* Al₅N₆Sc in No. 115, under biaxial strain of -1.6% in the (110) plane: r2SCAN meta-GGA cell volume per atom 10.9 Å³/atom
* As₂LaNiPd in No. 119, under biaxial strain of +0.5% in the (110) plane: HSE06 hybrid DFT cell volume per atom 18.3 Å³/atom
* Co₂LaSn₂Zr in No. 164: DFT (PBEsol) cell volume per atom 20.5 Å³/atom
* BeS₄Zn₃ in No. 38: SevenNet-0 (machine-learned potential) cell volume per atom 18.8 Å³/atom
* AlMo in No. 123: HSE06 hybrid DFT cell volume per atom 15.1 Å³/atom
* CuSi₂Ta in No. 129: r2SCAN+SOC cell volume per atom 13.9 Å³/atom
* CuMgScZn in No. 216: r2SCAN meta-GGA cell volume per atom 16.7 Å³/atom
* ordered Sr₁.₅Ca₀.₅Mg in No. 123: r2SCAN meta-GGA cell volume per atom 41.3 Å³/atom
* Te3SeO8 in C2, at 8 GPa: HSE06 hybrid DFT cell volume per atom 12.9 Å³/atom; vs expt.: Te3SeO8 (P-1) at ambient pressure: volume 14.64 Å³/atom (diffraction)
* cinnabar-type mercury(II) telluride: PET-OMAD-S (machine-learned potential) cell volume per atom 29.9 Å³/atom; vs expt.: HgTe (F-43m): volume 34.01 Å³/atom (diffraction)
* InAu2Bi in Pm, at 8 GPa: MACE-MPA-0 (machine-learned potential) (remark: doubtful: it relaxed to a cell whose proportions differ from the given one's by over 8%) cell volume per atom 21.4 Å³/atom
* Mg4S3Te in R3m: PET-OMAD-S (machine-learned potential) cell volume per atom 24.9 Å³/atom
* Ir₃Rh₃Ta₂VZn₃ in No. 44: r2SCAN+D3(BJ) cell volume per atom 14.1 Å³/atom
* C₅Mo₂Si₃ in No. 160: HSE06 hybrid DFT cell volume per atom 11.1 Å³/atom
* rock salt gallium monotelluride in No. 225: HSE06 hybrid DFT cell volume per atom 25.0 Å³/atom; vs expt.: GaTe (C2/m): volume 29.94 Å³/atom (diffraction)
* Al₅NiPd₄ in No. 123: r2SCAN meta-GGA cell volume per atom 13.7 Å³/atom
* Ta2O5 in Pmmn: optPBE-vdW cell volume per atom 14.2 Å³/atom; vs expt.: Ta2O5 (Pmmm): volume 12.73 Å³/atom (diffraction)
* HgBe3S2Te2 in P3m1: r2SCAN meta-GGA cell volume per atom 23.1 Å³/atom
* MnV₂ in No. 139, under biaxial strain of -0.5% in the (110) plane: r2SCAN meta-GGA cell volume per atom 12.1 Å³/atom
* Ca₃N₃Ta in No. 63: MACE-MPA-0 (machine-learned potential) cell volume per atom 17.0 Å³/atom
* CaAuAs in P-62m: mBEEF cell volume per atom 21.0 Å³/atom
* CuGeY in No. 186: DFT-LDA cell volume per atom 17.7 Å³/atom
* NiAs-type AlAs in P63/mmc: DFT (PBEsol) cell volume per atom 18.1 Å³/atom; vs expt.: AlAs (F-43m): volume 22.67 Å³/atom (diffraction)
* cobalt triantimonide skutterudite, P = 1.5 GPa: r2SCAN meta-GGA cell volume per atom 22.8 Å³/atom; vs expt.: CoSb3 (Im-3) at ambient pressure: volume 23.05 Å³/atom (diffraction)